Computed values

DFT-LDA predicts that a SnGe3(11-20) slab (space group R3m) (6.3 Å film, hydrogen-capped) has an E_vac − E_CBM of 3.18 eV.
PBE+D3(BJ) predicts that Ti substituting for Hf in HfTaTe4 (space group P-3m1) (1 in 4) has a D(E) averaged from about 0.4 eV below to about 0.4 eV above EF of 0.484 states/eV per atom.
DFT (PBE) gives a Ta2CSe(11-20) slab (space group P-6m2) (7.9 Å film) a mean nearest-neighbor separation of 2.272 Å, a vertical distance between the film's topmost and bottommost nuclei of 7.291 Å and a smallest interatomic separation of 2.038 Å.
DFT (PBE) predicts that a two-dimensional structure of Al2SeS has a mean in-plane stiffness (2D Young's modulus) of 73.32 N/m.
PBE0 gives neutral silicon on the tin site (Si_Sn) (site 2 of 2) in Sn2Ge5Si5 (space group P1) (36-atom cell) a calculated widest band gap in the vicinity of the Fermi level of 1.375 eV and a calculated ε(lowest unoccupied) − ε(highest occupied) of 1.375 eV.
mBJ predicts that a bismuth-on-tin substitution (Bi_Sn) in SrSnN2 (space group P4/nmm) (1 in 8) (remark: doubtful) has a total spin moment ms of the cell of 0.252 μ_B and a largest atomic spin magnetic moment of 0.069 μ_B.
PBE+D4 gives a two-dimensional structure of cadmium(II) iodide an E_vac − E_CBM of 3.94 eV.
DFT (PBE) predicts that a Cd3SSeTe(010) slab (space group Cm) (4.4 Å film) has a surface energy per unit area of 0.19 J/m².
r2SCAN meta-GGA gives MoRu (space group P-6m2) a volume of 14.5 Å^3/atom.
r2SCAN meta-GGA gives Sb substituting for Se in NaCrSe2 (space group R-3m) (1 in 14) a total spin moment ms of the cell of 20.04 μ_B and a largest atomic spin magnetic moment of 2.990 μ_B.
PBE+D3(BJ) gives a chlorine-on-sulfur substitution (Cl_S) (site 1 of 3) in WMoS3Te (space group P3m1) (16.7% Cl) an a-axis lattice constant of 3.224 Å, a c-axis lattice parameter of 12.64 Å, a ⟨dNN⟩ (dopant site, 3-fold coordination) of 2.580 Å and an atomic volume change ΔΩ/Ω0 of 0.916 %.
DFT (PBE) predicts that a two-dimensional structure of SnPtSSe3 (space group C2/m) (1 layer) (remark: doubtful) has a valence band maximum below the vacuum level of 5.34 eV.
r2SCAN+D3(BJ) predicts that monoclinic germanium arsenide has a conduction-band effective mass of 0.12 m0. In experiments on it, the electron mass is 0.55 m_e (single crystal, heavy holes, 120 K, time-resolved ARPES).
PET-OMat-S+D3(BJ) (machine-learned potential) gives InGa2Al2As5 (space group R3m) an elastic constant C44 of 31.15 GPa, an isotropic Poisson ratio (VRH) of 0.272 and an empirically predicted hardness HV of 5.314 GPa.
r2SCAN meta-GGA gives a MgCdS2(11-20) slab (space group R-3m) (7.6 Å film) a surface energy per unit area of 0.80 J/m².
DFT (PBEsol) gives a neutral lanthanum-site vacancy (V_La) in lanthanum yttrium oxide (space group P3m1) (under +2% of biaxial strain in the (0001) plane, 30-atom cell) a calculated widest band gap in the vicinity of the Fermi level of 3.968 eV and a calculated ε(lowest unoccupied) − ε(highest occupied) of 0.000 eV.